DFT results

crystal	symmetry	system	method	remark	result	measured
NbTaO5	Pmn21, No. 31	-	GGA-PBE	-	formation energy from the elements -2.8 eV atom⁻¹	-
MgS2	R-3m, No. 166	(11-20) facet, 9.8 Å film	HSE	-	calculated minimum direct energy gap 2.361 eV	-
Pd2Pt	I4/mmm, No. 139	-	PW91	-	calculated band gap E_g 0.0 eV	-
MoFeSi2	P21, No. 4	(001) facet, 4.7 Å film	GGA-PBEsol	-	total magnetic moment per atom 0.6 μB per atom	-
La2Zr2O7	Fd-3m	-	r2SCAN+rVV10	-	compression modulus 174 GPa	bulk modulus 168 GPa (powder, synchrotron XRD in a diamond anvil cell)
CdLi2GeO4	C2221, No. 20	Va_{Cd}^0, 32-atom cell	RPBE+D3	-	calculated largest energy gap near the Fermi level 2.481 eV; calculated energy separation between the highest filled and lowest empty states 0.000 eV	-
WN	P63/mmc	-	GGA-PBEsol	-	D(E) averaged from about 0.2 eV below to about 0.2 eV above E_F 0.387 states/eV per atom; ⟨v_F⟩ 8.245 10⁵ m/s	-
Ga4In2P3As3	Cm, No. 8	-	GGA-PBE	doubtful: the gap is so narrow that the bands may be inverted	electron band mass 0.03 m0	-
Heusler Pd2LiGe	-	Va_{Pd}^0, 32-atom cell, from the pure elements	PET-OMat-S (machine-learned potential)	-	formation enthalpy 0.9 eV	-
Fe	Fm-3m	(001) surface, 15.3 Å film	GGA-PBE	doubtful: it includes the strain energy of another functional's geometry	surface energy γ 3.4 J m-2	Fe (phase not stated): mean surface energy 1.95 J/m² (solid-vapor surface)
TiZr2HfO8	P2, No. 3	F_{O} (site 2 of 4), 1 in 32	GGA-PBEsol	-	substitution energy E_sub 0.4 eV	-
Nb4CN2	I4/mmm, No. 139	-	PET-OMAD-S (machine-learned potential)	-	formation energy from the elements -1.0 eV atom⁻¹	-
In	Im-3m	Pb substituting for In, 1 in 32	vdW-DF-cx	doubtful	D(E) averaged from about 0.4 eV below to about 0.4 eV above E_F 0.567 states/eV per atom	-
titania (TiO2)	P6222, No. 180	N_{O}, 16.7% N	GGA-PBEsol	-	a-axis length 5.725 Å; cell parameter along the c axis 6.362 Å; avg. dopant–NN distance (2 neighbors) 1.877 Å; lattice volume change on a per-atom basis 2.407 %	-
Zn2CdS2Se	P3m1, No. 156	Li_{Cd}, 1 in 4	SevenNet-l3i5 (machine-learned potential)	-	substitution energy E_sub -0.7 eV	-
Ga8Te3SeS4	-	2D sheet	GGA-PBEsol	doubtful	electron affinity (EA) 4.0 eV	-